AlOsBa₂O₆ (Fm-3m, no. 225); DFT (r2SCAN) (remark: not the ground state); polycrystalline longitudinal elastic wave velocity v_l 6.325 km/s; transverse sound velocity v_t of the polycrystalline aggregate 3.581 km/s; Debye temperature Θ_D from the average sound velocity 512.4 K
Mg₂Si (Fm-3m, no. 225); DFT (PBEsol); polycrystalline longitudinal elastic wave velocity v_l 7.647 km/s; transverse sound velocity v_t of the polycrystalline aggregate 4.789 km/s; Debye temperature Θ_D from the average sound velocity 568.7 K; vs observed: Debye temperature 450 K
PtSi (P6₃mc, no. 186); DFT (r2SCAN); polycrystalline longitudinal elastic wave velocity v_l 3.676 km/s; transverse sound velocity v_t of the polycrystalline aggregate 1.070 km/s; Debye temperature Θ_D from the average sound velocity 135.7 K
MgCoTi4O8 (F-43m); MACE-MPA-0 (machine-learned potential); polycrystalline longitudinal elastic wave velocity v_l 7.548 km/s; transverse sound velocity v_t of the polycrystalline aggregate 3.321 km/s; Debye temperature Θ_D from the average sound velocity 499.3 K
TiAs (F-43m, no. 216); DFT (PBE); polycrystalline longitudinal elastic wave velocity v_l 4.343 km/s; transverse sound velocity v_t of the polycrystalline aggregate 1.048 km/s; Debye temperature Θ_D from the average sound velocity 123.6 K
PtV₆Si (Pm-3, no. 200); DFT (PBE) (remark: doubtful); polycrystalline longitudinal elastic wave velocity v_l 6.386 km/s; transverse sound velocity v_t of the polycrystalline aggregate 3.348 km/s; Debye temperature Θ_D from the average sound velocity 468.5 K
half-Heusler BiPtLa; DFT (PBE); polycrystalline longitudinal elastic wave velocity v_l 3.370 km/s; transverse sound velocity v_t of the polycrystalline aggregate 1.744 km/s; Debye temperature Θ_D from the average sound velocity 190.9 K
diamond-cubic Ge, P = 1.5 GPa; PBE+rVV10L; polycrystalline longitudinal elastic wave velocity v_l 4.977 km/s; transverse sound velocity v_t of the polycrystalline aggregate 2.934 km/s; Debye temperature Θ_D from the average sound velocity 338.5 K; vs observed: Ge (Fd-3m) at ambient pressure: longitudinal speed of sound 5400 m/s, or 5.4 km/s, transverse speed of sound 3.18 km/s (298 K, quasi-isotropic); Ge (diamond structure, Fd-3m) at ambient pressure: Debye temperature 370 K (approximate value)
TiSiO4 (F-43m); MACE-MPA-0 (machine-learned potential); polycrystalline longitudinal elastic wave velocity v_l 8.711 km/s; transverse sound velocity v_t of the polycrystalline aggregate 3.795 km/s; Debye temperature Θ_D from the average sound velocity 463.5 K
Li2MoO4 (Fd-3m); PET-OMAD-S (machine-learned potential); polycrystalline longitudinal elastic wave velocity v_l 5.966 km/s; transverse sound velocity v_t of the polycrystalline aggregate 3.364 km/s; Debye temperature Θ_D from the average sound velocity 507.9 K
galena (PbS); DFT-LDA; polycrystalline longitudinal elastic wave velocity v_l 3.742 km/s; transverse sound velocity v_t of the polycrystalline aggregate 2.094 km/s; Debye temperature Θ_D from the average sound velocity 237.8 K; vs observed: longitudinal speed of sound 3.75 km/s (298 K), transverse speed of sound 2.05 km/s (from the shear modulus and density), Debye temperature 228 K
Hg₂CdS₃ (P3m1, no. 156); DFT (PBE) (remark: doubtful: the k-mesh, or the interpolation on it, may be too coarse); polycrystalline longitudinal elastic wave velocity v_l 3.370 km/s; transverse sound velocity v_t of the polycrystalline aggregate 1.553 km/s; Debye temperature Θ_D from the average sound velocity 174.2 K
L12 Cu3Au (Pm-3m); PET-OMat-S (machine-learned potential); polycrystalline longitudinal elastic wave velocity v_l 4.046 km/s; transverse sound velocity v_t of the polycrystalline aggregate 1.859 km/s; Debye temperature Θ_D from the average sound velocity 262.7 K; vs observed: Debye temperature 285 K (calorimetric, low-temperature limit)
pyrite-type GeO₂; DFT (PBEsol); polycrystalline longitudinal elastic wave velocity v_l 8.336 km/s; transverse sound velocity v_t of the polycrystalline aggregate 4.808 km/s; Debye temperature Θ_D from the average sound velocity 772.1 K; vs observed: GeO2 (amorphous): Debye temperature 307 K (from elastic constants, sound velocities); GeO2 (rutile, P42/mnm): longitudinal speed of sound 8.56 km/s (298 K), transverse speed of sound 4.902 km/s (293 K, Hill average of single-crystal elastic constants, ultrasonic pulse)
BaCaTi2O6 (Fm-3m); rigid-ion Morse (force field); polycrystalline longitudinal elastic wave velocity v_l 7.656 km/s; transverse sound velocity v_t of the polycrystalline aggregate 4.349 km/s; Debye temperature Θ_D from the average sound velocity 626.0 K
Pb₂SrBaO₆ (Fm-3m, no. 225); DFT-LDA (remark: doubtful); polycrystalline longitudinal elastic wave velocity v_l 5.230 km/s; transverse sound velocity v_t of the polycrystalline aggregate 2.907 km/s; Debye temperature Θ_D from the average sound velocity 391.2 K
MnHf (Pm-3m, no. 221); MACE-MPA-0 (machine-learned potential); polycrystalline longitudinal elastic wave velocity v_l 4.348 km/s; transverse sound velocity v_t of the polycrystalline aggregate 2.515 km/s; Debye temperature Θ_D from the average sound velocity 330.1 K
LiIn3 (Pm-3m), on the lattice of YIn3; PET-OMAD-S (machine-learned potential); polycrystalline longitudinal elastic wave velocity v_l 2.723 km/s; transverse sound velocity v_t of the polycrystalline aggregate 1.324 km/s; Debye temperature Θ_D from the average sound velocity 154.0 K
GaSb (F-43m, no. 216), fixed InSb cell; DFT (PBEsol); polycrystalline longitudinal elastic wave velocity v_l 3.203 km/s; transverse sound velocity v_t of the polycrystalline aggregate 2.206 km/s; Debye temperature Θ_D from the average sound velocity 219.2 K; vs observed: unstrained GaSb (zincblende, F-43m): Debye temperature 266 K (300 K)
GaRbCs₂F₆ (Fm-3m, no. 225); PET-OMAD-S (machine-learned potential); polycrystalline longitudinal elastic wave velocity v_l 3.519 km/s; transverse sound velocity v_t of the polycrystalline aggregate 1.820 km/s; Debye temperature Θ_D from the average sound velocity 227.3 K
rock-salt SnSe (Fm-3m); vdW-DF-cx; polycrystalline longitudinal elastic wave velocity v_l 3.971 km/s; transverse sound velocity v_t of the polycrystalline aggregate 2.249 km/s; Debye temperature Θ_D from the average sound velocity 246.8 K; vs observed: SnSe (Pnma): longitudinal speed of sound 2730 m/s (ultrasonic pulse echo), transverse speed of sound 1250 m/s (ultrasonic pulse echo); SnSe (orthorhombic distorted rock salt, Pnma): Debye temperature 188 K (300 K)
Mo₂TiNb (Fm-3m, no. 225); PET-MAD-S 1.6 (machine-learned potential); polycrystalline longitudinal elastic wave velocity v_l 4.899 km/s; transverse sound velocity v_t of the polycrystalline aggregate 2.165 km/s; Debye temperature Θ_D from the average sound velocity 285.7 K
B2 RhAl (Pm-3m, no. 221), fixed MnRh cell; PET-OMat-S (machine-learned potential); polycrystalline longitudinal elastic wave velocity v_l 5.987 km/s; transverse sound velocity v_t of the polycrystalline aggregate 3.286 km/s; Debye temperature Θ_D from the average sound velocity 453.6 K
antifluorite PbMg₂, fixed Mg₂Sn cell; AM05; polycrystalline longitudinal elastic wave velocity v_l 3.898 km/s; transverse sound velocity v_t of the polycrystalline aggregate 2.202 km/s; Debye temperature Θ_D from the average sound velocity 246.5 K; vs observed: unstrained PbMg2 (Fm-3m): Debye temperature 244 K